Calculated properties

Formula  Symmetry  System  Functional  Volume [Å³/atom]  measured
Ga2AlB2P5  R3m  +2% uniaxial strain along [0001]  r2SCAN  17.0  -
In₄Ga₃AlAs₈  P4̄m2  -3% uniaxial deformation along [110]  MACE-MPA-0 (machine-learned potential)  26.5  -
CI₃F  Pnma  -  rVV10  30.8  -
NiCuAl  Imma  -  EAM (force field)  13.8  -
RuO₄  C2/c  -  r2SCAN+D3(BJ)  14.6  -
MgCdZn₂Te₄  I4̄m2  -  MACE-MPA-0 (machine-learned potential)  26.1  -
BaAg2MnO4  I222  -  r2SCAN  15.1  -
YBiO₄  I4₁/amd  (001)-plane biaxial strain: -2.4%  PBEsol  14.9  -
La₂CoCuO₆  R3̄  -  PET-OMat-S (machine-learned potential)  11.7  -
Zr₆CSb  R3̄  -  SevenNet-0 (machine-learned potential)  21.2  -
LaY₂RhPd₂Al₃  Amm2  -  PET-OMat-S (machine-learned potential)  20.6  -
Ta₈Nb₂MnMo  I4/mmm  -  PBEsol  16.8  -
Pd₂AgSb  P4/mmm  -  HSE06  17.2  -
MgZrNi  P6̄2m  -  MS0  17.1  -
9R-ZnS  -  -  Stillinger-Weber (force field)  19.7  ZnS (10-layer polytype, P63mc): volume 19.76 Å³/atom (diffraction)
Mg₃NbIr₄  I4₁/amd  -  PBEsol  14.9  -
tetragonal WB  -  (110)-plane biaxial strain: +1%  PET-OMat-S (machine-learned potential)  10.6  unstrained WB (I41/amd): volume 10.27 Å³/atom (diffraction)
ordered AlAs₀.₇₅Sb₀.₂₅  R3m  -  PET-OMat-S (machine-learned potential)  25.1  -
Pb₄SnSe₃Te₂  I4mm  (001)-plane biaxial strain: -1%  GFN1-xTB (tight binding)  26.4  -
V₅WRu₄  P4/mmm  -  optPBE-vdW  13.9  -
PtNi8  I4/mmm  -  PET-OMat-S (machine-learned potential)  11.4  -
W₂NiAl₃  R3̄m  -  SevenNet-0 (machine-learned potential)  13.9  -
HfFe₄Al₈  I4/mmm  at a pressure of 2.5 GPa  PBEsol  13.4  -
PbCrS₂  P4/nmm  -  PBEsol  21.2  -
Mg6SiGe3  Immm  -  r2SCAN  19.5  -
Nb7Ru  Im-3m  +3% uniaxial strain along [001]  HSE06  17.3  -
MnPtGe  P6₃/mmc  -  PBEsol  14.5  -
LiNbIrAl  P4̄2m  (100)-plane biaxial strain: -0.8%  HSEsol  14.2  -
K₆AsBi  P6̄m2  -  PBEsol  40.4  -
ordered Si₀.₅Sn₀.₅  P3̄m1  -1% uniaxial deformation along [112̄0]  PBEsol  26.7  -
Ag5Au2  I4/mmm  +1% biaxial strain in the (100) plane  EAM (force field)  17.2  -
double perovskite Ba₂CdReO₆  -  -  PBEsol  14.2  -